Calculated properties

A neutral Ga vacancy in GaAlP2 [R3m] (28-atom cell) was studied in WC (remark: doubtful: the moment doesn't fit the electron count, so bands are partly filled on this k-mesh), where its net spin moment of the cell equals 1.172 μB and its largest spin moment on one atom equals 0.155 μB.
The (010) surface of W2GeSi3 [Amm2] (6.9 Å film) was studied in GGA-PBEsol, where its surface energy equals 2.35 J/m².
Within GLLB-SC, the (10-10) face of 2H-GaAs (13.7 Å film) is found to have a calculated smallest direct gap of 1.663 eV. As measured, bulk GaAs (zincblende, F-43m) has a band gap of 1.42 eV (297 K, earlier measurement quoted from literature).
The (010) face of orthorhombic Mg2CdO3 [Immm] (4.5 Å film) was studied in revPBE (remark: doubtful: it includes the strain energy of another functional's geometry), where its surface energy equals 0.59 J/m².